Simulation summary

1. rock-salt scandium nitride: GGA-PBE formation enthalpy -1.92 eV atom⁻¹ [measured: formation enthalpy -284.5 kJ/mol (single crystal, 298 K)]
2. 3R-molybdenum diselenide, ε<sub>biax</sub> = +2% in the (0001) plane: GW (G0W0@PBE) computed smallest direct gap 1.770 eV [measured: unstrained MoSe2 (P63/mmc): smallest direct gap 1.47 eV (single crystal, optical absorption)]
3. CdZn<sub>2</sub>S<sub>3</sub> in P6<sub>3</sub>mc: r²SCAN computed energy band gap 2.04 eV
4. rock-salt tin arsenide in Fm-3m, P = 3 GPa: GGA-PBEsol a 5.644 Å, crystallographic density D<sub>x</sub> 7.152 g/cm^3, mean NN distance 2.822 Å, minimum first-shell coordination distance d<sub>min</sub> of Sn 2.822 Å, longest Sn–X distance (X = first-shell neighbor) 2.822 Å, change in cell volume -3.685 % [measured: SnAs (rock salt, Fm-3m) at ambient pressure: a = 5.725 Å]
5. ZrVPt<sub>2</sub>Si<sub>2</sub> in Pmn2<sub>1</sub>, ferromagnetic: LAK electronic density of states near the Fermi level (within about 0.4 eV) 0.313 states/eV per atom, spin polarisation in the vicinity of the Fermi level 7.94 %, maximum site-projected spin moment 1.647 Bohr magnetons
6. platinum monogermanide in F-43m: GGA-PBE electronic density of states near the Fermi level (within about 0.2 eV) 0.439 states/eV per atom, Fermi-surface average of v<sub>F</sub> 9.161 10⁵ m/s
7. TaReSe4 in P-6m2: PBE+D3(BJ) electronic density of states near the Fermi level (within about 0.2 eV) 0.760 states/eV per atom
8. yttrium niobate in P2<sub>1</sub>, under uniaxial strain of +1.5% in the [001] direction: r²SCAN hole effective mass (harmonic mean over directions) 1.788 mₑ
9. hexagonal-diamond germanium: PET-MAD-S 1.6 (machine-learned potential) bulk modulus K 60 GPa [measured: Ge (Fd-3m): bulk modulus 74.9 GPa (298 K)]
10. ordered Zr<sub>0.5</sub>Ti<sub>0.5</sub>Ge in Pmmn: revPBE (remark: doubtful: it includes the strain energy of another functional's geometry) formation enthalpy -0.51 eV atom⁻¹
11. TiMo<sub>2</sub>NbS<sub>8</sub> in P3m1, ε<sub>biax</sub> = +2% in the (0001) plane: PBE+D3(BJ) average volume per atom 18.4 A^3/atom
12. ordered YTa<sub>0.5</sub>Nb<sub>0.5</sub>O<sub>4</sub> in C2: GGA-PBEsol hole effective mass (harmonic mean over directions) 1.801 mₑ
13. TiMo2CN2 in P-3m1: PET-OMat-S (machine-learned potential) lowest ω<sub>opt</sub>(Γ) (< 0 if imaginary) -34.71 cm⁻¹
14. Sr2HfPbO6 in C2/m: r²SCAN average Pb-site bond length (6 nearest neighbors) 2.164 Å
15. Mn3Fe3Cd2 in P-6m2: LDA electronic density of states near the Fermi level (within about 0.2 eV) 1.138 states/eV per atom, spin polarisation in the vicinity of the Fermi level 59.63 %, maximum site-projected spin moment 1.736 Bohr magnetons
16. rock-salt indium nitride: LDA average volume per atom 12.2 A^3/atom [measured: InN (P63mc): volume 15.39 Å³/atom (diffraction)]
17. ordered W<sub>0.25</sub>Mo<sub>0.75</sub>S<sub>2</sub> in P-6m2: GFN1-xTB (tight binding) (remark: doubtful: it relaxed to a cell whose proportions differ from the given one's by over 8%) single-crystal elastic constant C13 12.25 GPa, single-crystal elastic constant C33 82.43 GPa, single-crystal elastic constant C44 7.85 GPa, Poisson's ratio ν<sub>H</sub> in the Hill approximation 0.291
18. tungsten sulfoselenide in P-6m2, ε<sub>biax</sub> = -2.4% in the (0001) plane: HSE06@PBE computed smallest direct gap 2.292 eV [measured: WSeS (alloy, P63/mmc): optical gap 1.77 eV (1 layer, micro-photoluminescence peak)]
19. In<sub>2</sub>PO<sub>5</sub> in P-1, ε<sub>biax</sub> = -1% in the (001) plane: GGA-PBEsol a 5.203 Å, lattice parameter b 6.310 Å, cell parameter along the c axis 6.851 Å, crystallographic density D<sub>x</sub> 5.708 g/cm^3, mean NN distance 1.768 Å, minimum first-shell coordination distance d<sub>min</sub> of O 1.533 Å [measured: In2PO5 (P-1): a = 5.22, b = 6.322, c = 6.789 Å (crystal structure determination, on the paper's own axes)]
20. ordered Sn<sub>0.125</sub>Si<sub>0.875</sub> in Amm2, ε<sub>biax</sub> = +1% in the (001) plane: PBEsol0 computed smallest direct gap 1.589 eV
21. ordered MoSe<sub>1.75</sub>S<sub>0.25</sub>, 2D form, both in-plane lattice constants changed by +1%: GGA-PBE (remark: doubtful) electron affinity χ 3.77 eV
22. Sr<sub>2</sub>SnTiO<sub>6</sub> in Pmm2: r²SCAN formation enthalpy -2.95 eV atom⁻¹
23. Hf<sub>2</sub>TiC<sub>3</sub> in P-3m1: SevenNet-l3i5 (machine-learned potential) Hill shear modulus 174.1 GPa, Hill-averaged Young's modulus 422.5 GPa, single-crystal elastic constant C11 477.1 GPa, single-crystal elastic constant C12 128.4 GPa, single-crystal elastic constant C13 141.8 GPa, single-crystal elastic constant C33 436.8 GPa
24. Sr<sub>3</sub>ZrTi<sub>2</sub>O<sub>9</sub> in P4/mmm: r²SCAN (remark: doubtful) hole effective mass (harmonic mean over directions) 1.293 mₑ